Calculated properties

Mg1 S3 Sr2 (space group P3̄m1, no. 164) by DD-r2SCANH => calculated lowest direct bandgap 4.978 eV
Cu2 I4 Zn1 (space group I4̄2m, no. 121), +2% axial strain along [100] at fixed cross-section by hybrid DFT (HSE06) => calculated lowest direct bandgap 3.070 eV [lab value: Cu2 I4 Zn1 (I-42m): band gap 3.1 eV (film, optical absorption)]
zinc-blende ZnS (space group F4̄3m, no. 216), (110)-plane biaxial strain: +2%, cell clamped out of plane by hybrid DFT (HSE06) => calculated lowest direct bandgap 3.131 eV [lab value: unstrained ZnS (sphalerite, F-43m): band gap 3.6 eV (at Γ)]
Al4 As2 In1 P3 (space group R3m, no. 160), external pressure of 1.5 GPa by hybrid DFT (HSE06) => calculated lowest direct bandgap 2.653 eV
Al1 As1 P1 Y1 (space group R3m, no. 160) by sX-LDA => calculated lowest direct bandgap 1.814 eV
K1 Mg4 Sb3 (space group P4/mmm, no. 123), external pressure of 2 GPa by GW (G₀W₀@HSE06) => calculated lowest direct bandgap 1.537 eV
Ca1 H6 Mg2 (space group P4/mmm, no. 123) by DFT (r2SCAN) => calculated lowest direct bandgap 2.883 eV
Mg1 Te1 (space group P4₂/mnm, no. 136), external pressure of 4 GPa by GW (G₀W₀@r2SCAN) (remark: doubtful: the result may have an error that comes from the set-up or the analysis) => calculated lowest direct bandgap 1.564 eV [lab value: Mg1 Te1 (F-43m) at ambient pressure: band gap 3.67 eV (2 K)]
rutile SnO2 (space group P42/mnm), +1.2% shear strain between [001] and [110] by r2SCAN+D3(BJ) => calculated lowest direct bandgap 1.843 eV [lab value: unstrained SnO2 (rutile, P42/mnm): band gap 3.7 eV]
As2 In5 P2 Sb1 (space group Cm, no. 8), +1.6% axial strain along [100] at fixed cross-section by hybrid DFT (HSE06) => calculated lowest direct bandgap 0.306 eV
Al1 B4 N5 (space group Imm2, no. 44), -1% equibiaxial strain in (001) by HSEsol => calculated lowest direct bandgap 4.693 eV
AuGaSe2 (space group C2) by hybrid DFT (HSE06) => calculated lowest direct bandgap 2.602 eV
Al2 As1 In2 P3 (space group P4̄m2, no. 115), -1.5% strain applied along the [110] axis by hybrid DFT (HSE06) => calculated lowest direct bandgap 1.855 eV, ΔE vs. the undeformed cell 1.225 meV per atom, σ (uniaxial, tension positive) -1.091 GPa
CuAu-type CuInS₂ by LC-ωPBE => calculated lowest direct bandgap 6.210 eV [lab value: CuInS2 (chalcopyrite, I-42d): band gap 1.5 eV (298 K)]
Au2 S4 W1 (space group I4̄2m, no. 121), with the lattice vectors of Ag₂WS₄ by rVV10 => calculated lowest direct bandgap 1.274 eV
SbF3 (space group Ama2), at 0.5 GPa by evGW0@r2SCAN => calculated lowest direct bandgap 7.858 eV